DFT results

## K2HSCl in P2_1/m
r2SCANh results
computed lowest direct band-gap energy E_dir: 4.747 eV

## Mg4STeSe2 in Amm2
SevenNet-l3i5 (machine-learned potential) results
vt (polycrystal): 2.430 km s⁻¹
Debye temperature (elastic): 267.6 K

## CoPt2Cu in C2/m
HSE12 results
net magnetization: 0.7 Bohr magnetons per atom

## TiVCo2P2 in P-4m2
r²SCAN results
lowest zone-center optical phonon frequency (negative if imaginary): 194.7 cm^-1

## ScAl2 in P6_3/mmc
HSEsol+SOC results
DOS within ~0.4 eV of EF: 0.466 states/eV per atom

## Ag2SnGeTe4 in Fmm2
r²SCAN results
lowest zone-center optical phonon frequency (negative if imaginary): 28.01 cm^-1

## L10 CoPt in P4/mmm, -1% uniaxial strain along [001]
TM results
DOS within ~0.2 eV of EF: 0.880 states/eV per atom
average electron speed at the Fermi level: 4.298 10⁵ m/s
spin polarisation in the vicinity of the Fermi level: -55.97 %
maximum atom-resolved spin moment: 1.940 μB
energy difference ΔE with respect to the unstrained lattice: 1.019 meV atom⁻¹
σ (uniaxial, tension positive): -2.466 GPa
measured: CoPt (P4/mmm): ordered moment = 1.7 μB (for Co, on a powder)

## Ge2SnS4 in C2/m
GGA-PBEsol results
computed energy gap: 0.0 eV